monoclinic Ta2I [C2/m, monoclinic] / DFT-PBEsol / ΔH_f: 0.38 eV atom⁻¹
monoclinic tungsten(VI) oxide [P21/c, monoclinic], (001)-plane biaxial strain: -0.8% / DFT-PBE / theoretical min. direct gap: 1.477 eV [observed: unstrained WO3 (P21/c): smallest direct gap = 3.5 eV (direct optical gap, photoelectrochemical)]
monoclinic Pd2PtNiSi4 [Pm, monoclinic] / DFT-r2SCAN / ΔH_f: -0.54 eV atom⁻¹
spinel cadmium gallate, -1% uniaxial strain parallel to [110] / HSE06@PBE / theoretical band gap E_g: 3.02 eV [observed: unstrained CdGa2O4 (Fd-3m): band gap = 3.5 eV (powder, diffuse reflectance)]
NbSeTe, isolated sheet / DFT-PBEsol (remark: without LO-TO splitting) / highest-frequency Γ mode without LO–TO splitting: 275 1/cm
L10 NiFe [P4/mmm] / DFT (LDA) / magnetic moment per atom: 1.46 μB/atom [observed: Fe0.5Ni0.5 (alloy, Fm-3m): saturation moment per atom = 1.69 μB (experimental value quoted from Swartzendruber et al.)]
tetragonal In2GaAs3 [I-4m2, tetragonal] / DFT-PBEsol (remark: doubtful) / elastic stiffness coefficient c44: 39.17 GPa / ν (Hill average): 0.288 / estimated Vickers hardness (empirical correlation): 4.424 GPa / longitudinal wave speed c_L in a polycrystal: 4.225 km/s / polycrystalline transverse sound velocity: 2.306 km/s / θ_D from the mean sound velocity: 257.4 K
orthorhombic ZrTaMn [Imma, orthorhombic], (010)-plane biaxial strain: -1% / DFT-PBEsol / DOS within ~0.2 eV of E_F: 0.777 states/eV per atom